{"compound": "trigonal thallium pyrovanadate", "space_group": "P-3m1, trigonal", "system": "-1% uniaxial strain along [1-100]", "measured": "unstrained Tl4V2O7 (P-3m1): volume = 18.17 Å³/atom (293 K, diffraction)", "method": "PET-MAD-S 1.6 (machine-learned potential)", "volume [Å³ per atom]": 18}
{"compound": "orthorhombic Ta3VO10", "space_group": "Amm2, orthorhombic", "system": "-0.8% biaxial strain in the (001) plane", "method": "PBEsol", "remark": "doubtful", "mean electron mass [electron masses]": 1.36}
{"compound": "orthorhombic Mg5ZrCr4O15", "space_group": "Pmm2, orthorhombic", "method": "PBE+U", "largest spin moment on one atom [μB]": 2.120}
{"compound": "bilayer iridate Sr3Ir2O7", "space_group": "Ccce, orthorhombic", "system": "+1% uniaxial strain along [100]", "method": "r²SCAN", "volume [Å³ per atom]": 13}